Calculated properties

Within DFT (r2SCAN), a sheet of orthorhombic GeS in Pnma (4 layers) is found to have a valence band maximum below the vacuum level of 5.10 eV. As measured, GeS (orthorhombic (GeS-type, Pnma)) has an ionisation energy of 5.7 eV (photoemission). the In2AuNi3(100) surface in I4mm, #107 (3.9 Å slab) was studied in MACE-MPA-0 (machine-learned potential), where its specific surface energy equals 1.01 J/m². Within DFT (PBEsol), the NbAlN2(11-20) surface in R-3m, #166 (5.8 Å slab) is found to have a DOS near EF (about ±0.2 eV) of 0.463 states/eV per atom. Within PBE+D2, ScNaO2 in R-3m, #166 (biaxially strained by +4.5% in the (0001) plane) is found to have a theoretical maximum gap around the Fermi energy of 4.021 eV and a theoretical HOMO-LUMO gap of 4.021 eV. A neutral N vacancy (V(N)) (next to 6 Sc) in In2Sc3N5 in R-3m, #166 (30-atom supercell) was studied in DFT (PBEsol), where its average outward relaxation of the first-neighbor shell around the defect equals 0.100 Å and its maximum atomic displacement in the host lattice equals 0.104 Å. the Cu2Sb-type AlMnGe(100) surface (5.8 Å slab) was studied in DFT (PBEsol), where its electron work function equals 4.64 eV. A neutral Al-on-Mg antisite (Al(Mg)) in AlMo4Mg in C2/m, #12 (36-atom host supercell, chemical potentials taken from the elemental phases) was studied in PET-OMat-S (machine-learned potential), where its defect formation enthalpy ΔHf equals -1.38 eV. A film, in (100) orientation, of TiO2 (thickness t ≈ 9 Å) was studied in DFT (r2SCAN), where its theoretical electronic band gap equals 2.75 eV.